First-principles data

Formula  Space group  System  experimental value  Theory  Remark  Result
chalcopyrite CdP$_{2}$Sn  I$\bar{4}$2d  -  band gap = 1.17 eV (chalcopyrite, direct, lowest interband transition A)  HSE06  -  theoretical widest gap near the Fermi level 1.221 eV; theoretical gap between filled and empty levels 1.221 eV
F$_{5}$GaHf  C2/c  $\mathrm{Ta_{Hf}}$ defect, 1/4 substitution  -  HSE06  doubtful  theoretical widest gap near the Fermi level 2.677 eV
Ba$_{4}$O$_{12}$PbSn$_{3}$  Im$\bar{3}$m  $\mathrm{Li_{i}}^{0}$ defect, 40-atom host supercell  -  HSE06  doubtful  theoretical widest gap near the Fermi level 1.465 eV
Cd$_{5}$Hg$_{3}$Se$_{6}$Te$_{2}$  P1  $\mathrm{V_{Te}}^{0}$ defect (next to 2 Cd and 2 Hg), 32-atom host supercell  -  HSEsol  -  theoretical widest gap near the Fermi level 1.300 eV; theoretical gap between filled and empty levels 1.300 eV
CaO$_{5}$V$_{2}$  Pmmn  -  -  DSH  doubtful  theoretical widest gap near the Fermi level 5.088 eV
rhombohedral Sb$_{2}$Te$_{3}$  R$\bar{3}$m  $\mathrm{Bi_{Sb}}$ defect, 1/14 substitution  undoped Sb2Te3 (layered quintuple-layer structure, R-3m): band gap = 0.2 eV (scanning tunneling spectroscopy)  HLE17  -  theoretical widest gap near the Fermi level 0.479 eV; theoretical gap between filled and empty levels 0.479 eV
ordered GeS$_{0.25}$Se$_{0.75}$  Pc  $\mathrm{Cl_{Se}}$ defect (site 2 of 3), 1/12 substitution  GeS0.25Se0.75 (alloy, Pnma): band gap = 1.27 eV (nanostructure, diffuse reflectance)  rVV10  -  theoretical widest gap near the Fermi level 0.680 eV; theoretical gap between filled and empty levels 0.000 eV
Mg$_{2}$O$_{4}$Si  P$\bar{3}$m1  $\mathrm{Au_{Si}}$ defect, 1/6 substitution  undoped Mg2O4Si (forsterite, Pnma): band gap = 8.7 eV (300 K, normal-incidence specular reflectance)  HSE06  doubtful  theoretical widest gap near the Fermi level 2.720 eV
Ta2O5  Pmmn  Cr substituting for Ta, 6.25% Cr  undoped Ta2O5 (phase not stated): band gap = 4.0 eV  r2SCAN  -  theoretical widest gap near the Fermi level 1.129 eV; theoretical gap between filled and empty levels 1.129 eV
AsF$_{6}$HK$_{2}$  P1  $\mathrm{V_{F}}^{0}$ defect (site 4 of 6), 30-atom host supercell  -  HSE06  -  theoretical widest gap near the Fermi level 3.190 eV; theoretical gap between filled and empty levels 2.250 eV; net spin moment of the cell 1 μB; largest spin moment on one atom 0.164 μB
ordered Cd$_{0.25}$Zn$_{0.75}$O  Pm  $\mathrm{Ag_{Cd}}$ defect (site 2 of 2), 1/4 substitution  Cd0.25Zn0.75O (alloy, P63mc): band gap = 2.46 eV (film, near-band-edge luminescence)  HSE06  doubtful  theoretical widest gap near the Fermi level 0.693 eV
ordered ZnS$_{0.625}$Te$_{0.375}$  Cm  -  -  PBEsol  doubtful: it relaxed to a cell whose proportions differ from the given one's by over 8%  theoretical widest gap near the Fermi level 0.795 eV; theoretical gap between filled and empty levels 0.795 eV
S$_{2}$Sn  I4$_{1}$/amd  $\mathrm{Pb_{Sn}}$ defect, 1/8 substitution  undoped S2Sn (2H, P-3m1): band gap = 2.2 eV (indirect)  HSE06  -  theoretical widest gap near the Fermi level 1.191 eV; theoretical gap between filled and empty levels 1.191 eV
BiFeLa$_{2}$O$_{6}$  R3  $\mathrm{Bi_{La}}^{0}$ defect (site 2 of 2), 30-atom host supercell  -  r²SCAN+rVV10  -  theoretical widest gap near the Fermi level 1.584 eV; theoretical gap between filled and empty levels 1.584 eV
HfO$_{16}$Pb$_{11}$  C222  -  -  BEEF-vdW  -  theoretical widest gap near the Fermi level 1.417 eV; theoretical gap between filled and empty levels 1.417 eV
O$_{3}$SnSr  Imma  Sn-site vanadium, 1/6 substitution  undoped O3SnSr (perovskite, Pnma): optical gap = 4.06 eV  HSE06  doubtful  theoretical widest gap near the Fermi level 2.959 eV
MgZn3S4  Pmm2  -  Zn0.75Mg0.25S (alloy, P63mc): band gap = 3.95 eV (film, 300 K, optical transmission)  mBJ  -  theoretical widest gap near the Fermi level 3.892 eV; theoretical gap between filled and empty levels 3.892 eV
Bi$_{2}$CaO$_{6}$Zr  R3  $\mathrm{V_{Bi}}^{0}$ defect (site 1 of 2), 30-atom host supercell  -  B1WC  -  theoretical widest gap near the Fermi level 1.724 eV; theoretical gap between filled and empty levels 1.248 eV; net spin moment of the cell 1 μB; largest spin moment on one atom 0.297 μB
AlCrS$_{4}$Zn  Imma  $\mathrm{Pb_{Al}}$ defect, 1/4 substitution  -  HISS  doubtful: the moment doesn't fit the electron count, so bands are partly filled on this k-mesh  theoretical widest gap near the Fermi level 0.356 eV; theoretical gap between filled and empty levels 0.000 eV; net spin moment of the cell 11.5 μB; largest spin moment on one atom 2.960 μB
AlAs$_{2}$In$_{3}$P$_{2}$  Amm2  -  -  HLE16  -  theoretical widest gap near the Fermi level 0.977 eV; theoretical gap between filled and empty levels 0.977 eV
tetragonal NbO$_{4}$Y  I4$_{1}$/a  $\mathrm{Te_{Nb}}$ defect, 25% Te substitution  undoped NbO4Y (monoclinic fergusonite, C2/c): band gap = 4.55 eV (powder, UV-vis diffuse reflectance)  GW (G0W0 from r²SCAN)  doubtful: a reported test of magnetic order or of stability may not show what is said of it  theoretical widest gap near the Fermi level 2.105 eV; theoretical gap between filled and empty levels 1.782 eV
K$_{2}$O$_{5}$S$_{2}$  P2$_{1}$/m  -  -  PBEsol  -  theoretical widest gap near the Fermi level 3.332 eV; theoretical gap between filled and empty levels 3.332 eV
AsKZn  P$\bar{6}$m2  $\mathrm{P_{As}}$ defect, 1/12 substitution  -  r²SCAN+rVV10  -  theoretical widest gap near the Fermi level 0.789 eV; theoretical gap between filled and empty levels 0.789 eV
tetragonal S$_{2}$Si  -  $\mathrm{Mo_{Si}}$ defect, 1/8 substitution  -  mTASK  -  theoretical widest gap near the Fermi level 1.853 eV; theoretical gap between filled and empty levels 0.588 eV